DFT results

Ti3Zn2Ga (P4/mmm), -1.5% biaxial strain in the (001) plane by r2SCAN => lowest zone-centre optic mode frequency (negative when imaginary) 106.8 cm^-1
orthorhombic MoB, -1.6% biaxial strain in the (001) plane by MACE-MPA-0 (machine-learned potential) => lowest zone-centre optic mode frequency (negative when imaginary) 191.1 cm^-1
AlYO3 (P2_1/m) by r2SCAN+D3(BJ) => lowest zone-centre optic mode frequency (negative when imaginary) -304.1 cm^-1, ⟨ε_∞⟩ 3.412, isotropically averaged refractive index n(λ → ∞) 1.847; vs experimental value: AlYO3 (Pnma): refractive index 1.95 (single crystal, at 370 nm, Ce-activated); AlYO3 (orthorhombic distorted perovskite (Pbnm), Pnma): electronic permittivity 3.625 (single crystal, along b, 300 K, spectroscopic ellipsometry)
CsHS (P2_1/m) by r2SCAN (remark: doubtful: two programs disagree under PBEsol) => lowest zone-centre optic mode frequency (negative when imaginary) 21.67 cm^-1